DFT results

crystal & space group & system & method & volume [Å^3/atom] & measured \\
\hline
NbTa2TiN4 & I-4m2, no. 119 & - & r²SCAN & 10.4 & - \\
InAlN2 & P3m1 & -0.8% biaxial strain in the (0001) plane & SevenNet-l3i5 (machine-learned potential) & 13.1 & - \\
Cu & Fm-3m, no. 225 & external pressure of 3 GPa & GGA-PBE & 11.8 & Cu (Fm-3m) at ambient pressure: volume 11.81 Å³/atom (diffraction) \\
cubic perovskite CaCsF3 & Pm-3m, no. 221 & - & GGA-PBE & 19.2 & - \\
ordered Zr0.5Hf0.5C & P-6m2, no. 187 & - & GGA-PBEsol & 12.4 & - \\
LiAlSi & F-43m & - & GGA-PBEsol & 17.1 & volume 17.38 Å³/atom (diffraction) \\
Cu2La & P6/mmm, no. 191 & - & GGA-PBE & 20.8 & volume 20.76 Å³/atom (diffraction) \\
RuSe2 & Pnnm, no. 58 & - & GGA-PBEsol & 18.0 & RuSe2 (Pa-3): volume 17.42 Å³/atom (diffraction) \\
rhombohedral perovskite NbKO3 & - & - & LAK & 13.4 & NbKO3 (P4mm): volume 12.98 Å³/atom (diffraction) \\
fluorite-type SrCl2 & - & biaxial ε∥ = +0.5%, (110) plane & PET-MAD-S 1.6 (machine-learned potential) & 28.6 & unstrained SrCl2 (Fm-3m): volume 28.23 Å³/atom (diffraction) \\
W2Nb & P-3m1, no. 164 & - & PET-OMAD-S (machine-learned potential) & 16.2 & - \\
AgYO2 & P63/mmc, no. 194 & - & GGA-PBEsol & 16.1 & - \\
MoNbTaC2 & R3m, no. 160 & - & GGA-PBEsol & 12.2 & - \\
SrCa3O4 & Pm-3m & - & GGA-PBEsol & 14.5 & - \\
WNbC & Pmn21, no. 31 & - & r²SCAN & 13.1 & - \\
rutile GeO2 & P42/mnm & - & GGA-PBE & 9.7 & volume 9.26 Å³/atom (diffraction) \\
In4SbN3 & P-43m & - & GGA-PBEsol & 19.4 & - \\
LiF & Fm-3m & - & GGA-PBEsol & 8.0 & volume 8.17 Å³/atom (diffraction) \\
Nb4Si2CN & P-3m1 & - & GGA-PBE & 13.9 & - \\
hexagonal WC & P-6m2, no. 187 & +2.4% strain applied along the [0001] axis & MACE-MPA-0 (machine-learned potential) & 10.3 & unstrained WC (P-6m2): volume 10.38 Å³/atom (300 K, diffraction) \\
Mg7CaGe4 & P-43m, no. 215 & - & GGA-PBEsol & 22.5 & - \\
TiWN2 & P-6m2 & - & GGA-PBEsol & 9.7 & - \\
NbTi2HfN4 & P-6m2, no. 187 & - & PET-OMAD-S (machine-learned potential) & 10.1 & - \\
WMoC2 & P-6m2 & - & GGA-PBE & 10.5 & - \\